{"formula": "intermetallic Sr2NiZn3Ga4", "sg": "C222", "case": "lead replacing gallium (Pb(Ga)) (site 1 of 3), 1 in 12", "xc": "N12", "remark": "doubtful: it includes the strain energy of another functional's geometry", "substitution energy [eV]": 0.65}
{"formula": "FeSeS", "sg": "P2_1/c", "case": "(010) surface plane, 13.8 Å film", "xc": "HSE06 hybrid DFT", "electron affinity [eV]": 3.87}
{"formula": "intermetallic Pd4AuCu", "sg": "P4/mmm", "case": "(101) surface plane, 10.7 Å film", "xc": "r2SCAN meta-GGA", "density of states within about 0.2 eV of the Fermi level [states/eV per atom]": 1.220}
{"formula": "TiHfCN", "sg": "P4/mmm", "case": "neutral carbon interstitial (C(i)), 32-atom cell", "xc": "r2SCAN meta-GGA", "largest shift of a host atom [Å]": 0.325}
{"formula": "intermetallic Ca3Cu8Ga3", "sg": "P-1", "xc": "r²SCAN+SOC", "density of states within about 0.4 eV of the Fermi level [states/eV per atom]": 0.397}
{"formula": "CaSbO4", "sg": "P-1", "xc": "HSE06 hybrid DFT", "formation energy [eV per atom]": -1.89}
{"formula": "gold gallium selenide (AuGaSe2)", "sg": "P4_2/m", "case": "(101) surface plane, 4.4 Å film", "xc": "DFT-LDA", "remark": "doubtful: it includes the strain energy of another functional's geometry", "surface energy [J/m²]": 0.33}
{"formula": "RbO2F2", "sg": "C2/m", "case": "(010) surface, 6.6 Å film", "xc": "HSE06 hybrid DFT", "remark": "doubtful: it includes the strain energy of another functional's geometry", "surface energy [J/m²]": 0.03}
{"formula": "niobium carbide (Nb10C7)", "sg": "C2/m", "case": "(110) surface plane, 9.7 Å film", "xc": "DFT (PBEsol)", "work function [eV]": 3.93}
{"formula": "titanium niobium carbide (Ti3Nb2C4)", "sg": "C2/m", "case": "nitrogen replacing carbon (N(C)) (next to 1 Nb and 5 Ti), 1 in 12", "xc": "r2SCAN meta-GGA", "density of states within about 0.4 eV of the Fermi level [states/eV per atom]": 0.348}
{"formula": "Zr8In2C3N3", "sg": "P-3m1", "case": "neutral indium vacancy (V(In)), 48-atom cell, from the pure elements", "xc": "DFT (PBEsol)", "formation energy [eV]": 2.99}
{"formula": "Sn3Si3Ge8", "sg": "Cm", "xc": "r2SCAN meta-GGA", "energy of mixing from Sn3Ge4 and Si3Ge4 in the C2/m structure [meV/atom]": 30.16}
{"formula": "MoReS3Te", "sg": "Pm", "case": "free-standing 2D crystal, 3 layers", "xc": "r2SCAN meta-GGA", "remark": "doubtful", "work function [eV]": 3.87}
{"formula": "intermetallic CaLaZnIn", "sg": "F-43m", "case": "(110) surface plane, 10.7 Å film", "xc": "DFT-LDA", "remark": "doubtful: it includes the strain energy of another functional's geometry", "surface energy [J/m²]": 0.87}
{"formula": "intermetallic BaRhCu2", "sg": "R3m", "case": "(11-20) surface plane, 6.4 Å film", "xc": "DFT-LDA", "density of states within about 0.2 eV of the Fermi level [states/eV per atom]": 0.540}
{"formula": "aluminum sulfide (Al2S3)", "sg": "C2/m", "case": "(100) surface plane, 22.3 Å film", "xc": "GW (G0W0@r²SCAN)", "calculated band gap [eV]": 3.31, "lab value": "bulk Al2S3 (α, P61): band gap 4.1 eV (300 K)"}
{"formula": "CsAu3S2", "sg": "P-3m1", "xc": "SCAN+rVV10", "calculated widest gap near the Fermi level [eV]": 2.481, "calculated gap between filled and empty levels [eV]": 2.481}
{"formula": "cadmium zinc telluride (Cd2ZnTe3)", "sg": "Cc", "case": "(010) surface plane, 13.5 Å film", "xc": "WC", "remark": "doubtful: it includes the strain energy of another functional's geometry", "surface energy [J/m²]": 0.31}
{"formula": "strontium mercury phosphide (Sr2HgP2)", "sg": "Cmc2_1", "xc": "DFT (PBEsol)", "formation energy [eV per atom]": -0.89}
{"formula": "potassium palladium sulfide (K2PdS2)", "sg": "Immm", "xc": "r2SCAN meta-GGA", "lattice constant a [Å]": 3.614, "lattice constant b [Å]": 7.142, "lattice constant c [Å]": 9.365}
{"formula": "intermetallic YAg4Al8", "sg": "C2/m", "case": "neutral antisite silver on the aluminum sublattice (Ag(Al)) (12-fold site), 26-atom cell", "xc": "v2-sregTM", "density of states within about 0.4 eV of the Fermi level [states/eV per atom]": 0.276}
{"formula": "tetragonal lanthanum vanadate", "case": "calcium replacing lanthanum (Ca(La)), 1 in 6", "xc": "HSE06 hybrid DFT", "calculated widest gap near the Fermi level [eV]": 4.350, "calculated gap between filled and empty levels [eV]": 0.000, "net spin moment of the cell [μB]": 1, "lab value": "undoped LaVO4 (monoclinic monazite, P21/c): band gap 3.5 eV (powder)"}
{"formula": "molybdenum dichloride dioxide (MoO2Cl2)", "sg": "Pmc2_1", "case": "free-standing 2D crystal, 2 layers", "xc": "HSE06 hybrid DFT", "ionization energy [eV]": 8.98}
{"formula": "HfZrSe2Te2", "sg": "Pm", "case": "free-standing 2D crystal, 2 layers", "xc": "r²SCAN+D3(BJ)", "remark": "doubtful", "ionization energy [eV]": 5.05}